{"compound": "diniobium carbide", "space_group": "P3̄m1", "system": "-3.6% strain along the [0001] axis, no transverse cell relaxation", "method": "DFT (PBEsol)", "minimum optical phonon frequency ω_min at the Γ point (imaginary modes negative) [cm⁻¹]": 163.3}
{"compound": "CaBi", "space_group": "P6₃/mmc", "system": "+1.6% (0001) biaxial strain, out-of-plane dimension fixed", "method": "r²SCAN+SOC", "remark": "doubtful", "strain energy [meV/atom]": 4.589}
{"compound": "ordered Mg₀.₂Zn₀.₈Se₀.₄Te₀.₆", "space_group": "R3m", "system": "+1% strain applied along the [11̄00] axis", "method": "hybrid DFT (HSE06)", "minimum optical phonon frequency ω_min at the Γ point (imaginary modes negative) [cm⁻¹]": 28.82}
{"compound": "AlTe", "space_group": "Fm-3m", "method": "AM05", "theoretical electronic band gap [eV]": 0.00}
{"compound": "MoWC2", "space_group": "P-1", "method": "DFT (PBEsol)", "average volume per atom [A^3/atom]": 10.9}
{"compound": "Pb₂CrSbO₆", "space_group": "C2/m", "method": "optPBE-vdW", "remark": "doubtful", "harmonic average of the effective mass of holes over crystal directions [m0]": 1.889}
{"compound": "NaK₃TiS₄", "space_group": "P4̄3m", "system": "using the NaAg₃TiS₄ cell parameters", "method": "DFT (r2SCAN)", "remark": "without LO-TO splitting", "top zone-centre optical mode [cm⁻¹]": 472}
{"compound": "RuAsSe", "space_group": "P2₁/c", "method": "DFT (r2SCAN)", "remark": "without LO-TO splitting", "top zone-centre optical mode [cm⁻¹]": 305}
{"compound": "Ba₂TlVO₆", "space_group": "Fm3̄m", "method": "DFT (PBEsol)", "formation energy [eV/atom]": -2.29}
{"compound": "ordered LiBa₀.₅Sr₀.₅Sb", "space_group": "P3̄m1", "method": "WC", "conduction-band effective mass [m0]": 0.37}
{"compound": "YRu₂Cu₂C", "space_group": "P4/mmm", "system": "using the YRu₂Zn₂C cell parameters", "method": "hybrid DFT (HSE06)", "density of states within about 0.2 eV of the Fermi energy [states/eV per atom]": 0.482}
{"compound": "AuInTe₄", "space_group": "C2/m", "method": "DFT (r2SCAN)", "density of states within about 0.2 eV of the Fermi energy [states/eV per atom]": 0.366}
{"compound": "YCdCu", "space_group": "I4mm", "method": "r²SCAN+SOC", "formation energy [eV/atom]": -0.18}
{"compound": "ZnV2O6", "space_group": "Amm2", "method": "HSEsol", "theoretical direct band gap [eV]": 3.230, "experiment": "ZnV2O6 (C2/m): smallest direct gap 2.6 eV (powder, diffuse reflectance)"}
{"compound": "BaSrMgP₂", "space_group": "Cmc2₁", "method": "hybrid DFT (HSE06)", "average volume per atom [A^3/atom]": 28.5}
{"compound": "Au₂CdSiSe₃Te", "space_group": "Cm", "method": "PET-OMat-S (machine-learned potential)", "average volume per atom [A^3/atom]": 27.4}
{"compound": "WMo2Al", "space_group": "P42/mmc", "method": "DFT (PBEsol)", "elastic stiffness coefficient c33 [GPa]": 498.9, "elastic stiffness coefficient c44 [GPa]": 113.9, "Voigt-Reuss-Hill Poisson ratio ν_VRH": 0.268, "v_L (polycrystal) [km/s]": 6.224, "isotropic aggregate V_S [km/s]": 3.507, "elastic-constant Debye temperature T_D [K]": 471.1}
{"compound": "TlK₄CuO₂S", "space_group": "P4/mmm", "method": "DFT (PBEsol)", "remark": "doubtful", "harmonic average of the effective mass of holes over crystal directions [m0]": 3.883}
{"compound": "ordered Cs₀.₅Rb₁.₅Se", "space_group": "P4̄m2", "method": "DFT (PBEsol)", "conduction-band effective mass [m0]": 0.31}
{"compound": "HfSnO₄", "space_group": "C2/c", "method": "DFT (r2SCAN)", "average volume per atom [A^3/atom]": 11.3}
{"compound": "solid hydrogen peroxide (HO)", "space_group": "P41212", "system": "at 4 GPa", "method": "GLLB-SC", "theoretical electronic band gap [eV]": 8.03}
{"compound": "MgZn₂S₃", "space_group": "P3m1", "system": "under 1 GPa pressure", "method": "hybrid DFT (HSE06)", "theoretical electronic band gap [eV]": 3.63}
{"compound": "LaAu₂ZnSi₂", "space_group": "P3̄m1", "method": "hybrid DFT (HSE06)", "average volume per atom [A^3/atom]": 19.1}
{"compound": "Ge₃Si₆C", "space_group": "Cm", "system": "-3% strain applied along the [001] axis", "method": "hybrid DFT (HSE06)", "theoretical direct band gap [eV]": 0.896, "strain energy [meV/atom]": 11.40, "σ_uniaxial (tensile > 0) [GPa]": -6.497}
{"compound": "Fe₂CoPt₆Ni₃", "space_group": "C2/m", "method": "optPBE-vdW", "magnetization M [μB/atom]": 1.06}
{"compound": "ZrVSi", "space_group": "P4/nmm", "system": "on the lattice of NbVSi", "method": "HSE12", "density of states within about 0.2 eV of the Fermi energy [states/eV per atom]": 0.308}
{"compound": "Al5PSb4", "space_group": "I-4", "system": "+2.4% biaxial strain in the (001) plane", "method": "DFT (PBEsol)", "strain energy [meV/atom]": 8.016, "⟨σ_∥⟩ (tension positive) [GPa]": 1.934}
{"compound": "ZrTaSnSe₆", "space_group": "P3m1", "method": "HSE06+D3(BJ)", "formation energy [eV/atom]": -0.92}
{"compound": "ordered Ga₀.₇₅Al₀.₂₅P₀.₂₅As₀.₇₅", "space_group": "Pmm2", "system": "-1.5% strain applied along the [010] axis", "method": "PET-OMat-S (machine-learned potential)", "average volume per atom [A^3/atom]": 22.8}
{"compound": "ordered Ge₀.₁₂₅Si₀.₈₇₅", "space_group": "P3m1", "system": "(101̄0) plane strained biaxially by -1%", "method": "TASK", "theoretical direct band gap [eV]": 1.515}
{"compound": "LaCuSi", "space_group": "P6₃/mmc", "system": "-3% strain applied along the [112̄0] axis", "method": "DFT (PBEsol)", "theoretical electronic band gap [eV]": 0.00}
{"compound": "MoNi", "space_group": "P2₁/m", "method": "DFT (PBEsol)", "density of states within about 0.2 eV of the Fermi energy [states/eV per atom]": 0.903, "polycrystalline shear modulus in the Voigt-Reuss-Hill approximation [GPa]": 82.33, "modulus of elasticity (Hill average) [GPa]": 223.8, "direction-averaged Drude plasma frequency [eV]": 5.599, "(ρλ)_avg over directions [10⁻¹⁶ Ω m²]": 7.269, "Voigt-Reuss-Hill Poisson ratio ν_VRH": 0.359}